Computed values

According to PET-OMat, harmonic (on a structure that the potential relaxed and DFT didn't), ScZr₂V₂F₁₅ (space group P2/m) has a lowest Γ-point optical phonon frequency from a machine-learned potential (negative if imaginary) of 39 cm^-1, a MLIP highest zone-center phonon frequency without the non-analytical correction of 583 cm^-1, a lowest phonon frequency at cell-doubling wavevectors from a machine-learning potential (negative if imaginary) of -38 cm^-1, a frequency of the most unstable phonon mode with a machine-learned interatomic potential (negative, or 0 if all modes are stable) of -38 cm^-1 and a phonon ω_max (MLIP) of 629 cm^-1.
As measured, KI (rocksalt, Fm-3m) has a band gap of 6.0 eV. According to HSE06 hybrid DFT, KI (space group P-6m2) has a theoretical bandgap energy of 4.7 eV.
At the r2SCAN+U+rVV10 level, Ca₄CoO₅ (space group C2/m) shows a D_calc of 3.90 g cm⁻³ and an energy above the convex hull of competing phases of 42 meV per atom.
At the r2SCAN+rVV10 level, GdOBr (space group R-3m) shows a largest atom-resolved magnetic moment of 6.86 μB, a magnetization of 0.00 T and an energy gain of the FM state over the most stable alternative spin configuration of -4 meV per magnetic atom.
Measurements on NaMgAs (P4/nmm) find a volume of 23.26 Å³/atom (diffraction). According to r2SCAN+rVV10, NaMgAs (space group P4/nmm) has a volume of 23 Å3/atom.
At the HSE06 hybrid DFT level, Be₃VN₃ (space group P-6m2) shows a theoretical smallest valence-to-conduction band separation at the same k-point of 1.81 eV.
According to r2SCAN meta-GGA, CaHgF4 (space group P4/mmm) has a formation enthalpy of -2.9 eV per atom.
At the r2SCAN+rVV10 level, CrSCl (space group Pmmn) (remark: the magnetic order is undecided) shows a magnetization M of 1.0 μ_B/atom.
According to r2SCAN+rVV10, ZnAl2Te4 (space group P21/m) has a magnetization M of 0.0 μ_B/atom.
According to r2SCAN meta-GGA, RbLaTc2O6 (space group Pmma) has a D_calc of 6.79 g cm⁻³, an energy above the convex hull of competing phases of -50 meV per atom and a cohesive energy of 5.72 eV per atom.
At the r2SCAN meta-GGA level, Li₂GaBO₄ (space group Pmn2₁) shows a volume of 9 Å3/atom.
At the r2SCAN meta-GGA level, LiNiO₂ (space group C2/c) shows a largest atom-resolved magnetic moment of 1.62 μB, a magnetization of 0.00 T and an energy gain of the FM state over the most stable alternative spin configuration of -6 meV per magnetic atom.
In experiments on SiC (phase not stated), the density is 3.21 g/cm³ (300 K). In experiments on SiC (zincblende, F-43m), the cohesive energy is 6.15 eV per atom. At the DFT (PBE) level, 9R-SiC (space group R3m) shows a D_calc of 3.17 g cm⁻³, an energy above the convex hull of competing phases of 1 meV per atom and a cohesive energy of 6.41 eV per atom.
At the DD-r2SCANH with spin-orbit coupling level, Ba₂PdH₆ (space group Cmce) shows a theoretical bandgap energy of 2.8 eV.
In the lab, NiF2 (P42/mnm) shows a band gap of 9.0 eV. At the HSE06 hybrid DFT level, rutile-type NiF₂ shows a theoretical bandgap energy of 6.0 eV.
According to HSE06 hybrid DFT, KLiB₂O₄ (space group Pmn2₁) has a theoretical bandgap energy of 6.3 eV.